Simulation summary

1. ordered Al$_{0.5}$Ga$_{0.5}$Te in No. 8: r2SCAN+D3(BJ) formation energy -0.44 eV per atom
2. NiTiO3 in R32, R32 order with 75% unlike pairs: rigid-ion Morse (force field) volume 10.3 Å³ per atom [experiment: NiTiO3 (R-3): volume = 10.11 Å³/atom (diffraction)]
3. NaF$_5$ in No. 141, at 10 GPa: SG4 volume 11.0 Å³ per atom
4. Ag$_3$Cu$_2$NiSn$_2$ in No. 160: GGA-PBEsol density of states within about 0.2 eV of the Fermi level 0.330 states/eV per atom
5. β-cristobalite SiO$_2$ in No. 122, +6.75% shear strain between [100] and [001]: GLLB-SC mean electron effective mass 0.60 electron masses [experiment: SiO2 (amorphous): electron mass = 0.5 m_e (film, tunnelling effective mass, thermally grown thin oxide, Fowler-Nordheim tunnelling)]
6. BaCaTi$_2$O$_6$ in No. 25: evGW0@r2SCAN calculated smallest direct gap 4.602 eV
7. In2PAs in P-6m2: GFN1-xTB (tight binding) (remark: doubtful: it relaxed to a cell whose proportions differ from the given one's by over 8%) volume 19.9 Å³ per atom
8. D03 Fe$_3$Ge: MS2 net magnetic moment 1.49 μB per atom [experiment: saturation moment per atom = 1.323 μB (saturation magnetisation)]